DFT results

We ran DFT (LDA) on a (100) slab of Mg<sub>2</sub>SnSiN<sub>4</sub> (I-4) (t<sub>film</sub> = 4.7 Å) and found that its calculated bandgap energy is 0.6 eV.
When SrZrAg2Ga2 (Imm2) is calculated with DFT (r2SCAN) (remark: doubtful: it includes the strain energy of another functional's geometry), the E<sub>f</sub> is -0.3 eV atom⁻¹.
We ran DFT-PBEsol on Zn incorporated on the Ga sublattice (ZnGa) in InGaSe<sub>3</sub> (R32) (site fraction 1/6) and found that its energy of substitution is 0.7 eV.
When In incorporated on the Sn sublattice (InSn) in a sheet of SnO (In doping level: 12.5%) is calculated with DFT-PBEsol, the thickness t measured between outermost atomic centres is 2.380 Å, the average distance from the impurity site to the 4 nearest atoms is 2.214 Å and the relative change in area per atom is 1.156 %.
When a neutral S-on-Se antisite (SSe) (next to 3 Nb) in WNbS<sub>2</sub>Se<sub>2</sub> (P3m1) (periodic cell with 24 atoms) is calculated with PBE+D3(BJ), the mean radial displacement of the defect's first coordination shell (positive outward) is -0.034 Å and the maximum host-atom displacement is 0.034 Å.
We ran PBE+D3(BJ) on Cd substituting for Ga (site 1 of 3) in InGa3Se3S (P3m1) (8.33% Cd) (remark: doubtful: the moment doesn't fit the electron count, so bands are partly filled on this k-mesh) and found that its total magnetic moment per cell is 0.557 μ_B and its largest atomic spin magnetic moment is 0.041 μ_B.
When MgLu<sub>2</sub> (R32) is calculated with DFT-PBE, the volume is 27 Å^3/atom.
We ran DFT (LDA) on a nanosheet of AgP<sub>2</sub>VSe<sub>6</sub> (C2) (1 ML) and found that its magnetic moment is 0.2 μB per atom.
We ran r2SCAN+rVV10 on WSeTe (P6<sub>3</sub>mc) and found that its calculated bandgap energy is 0.9 eV.
We ran DFT-PBE on Cd<sub>2</sub>ZnSTe<sub>2</sub> (Cm) and found that its calculated smallest direct gap is 0.611 eV.
When Sb<sub>2</sub>Se<sub>3</sub> (Pnma) is calculated with PET-OMat-S+D3(BJ) (machine-learned potential), the volume is 26 Å^3/atom. As measured, it has a volume of 26.92 Å³/atom (diffraction).
When Sr2HfTiO6 (I4/m) is calculated with DFT-PBEsol (remark: doubtful), the conduction-band effective mass is 0.77 m_0.
We ran DFT-PBEsol on In2GaAsSb2 (P3m1) and found that its E<sub>f</sub> is -0.1 eV atom⁻¹.
When a neutral O vacancy (VO) (next to 1 Ti) in Pb<sub>2</sub>HfTiO<sub>6</sub> (P4mm) (relative to the pure elements, supercell of 40 atoms) is calculated with PW91 (remark: doubtful: it includes the strain energy of another functional's geometry), the formation enthalpy is 5.0 eV.
We ran DFT-PBE on a (11-20) slab of MgGeN<sub>2</sub> (P3m1) (t<sub>film</sub> = 9.7 Å) and found that its E<sub>vac</sub> − E<sub>CBM</sub> is 4.1 eV.
When a (100) slab of orthorhombic NiGe (Pnma) (t<sub>film</sub> = 10.8 Å) is calculated with DFT-PBE, the E<sub>surf</sub> is 1.7 J/m².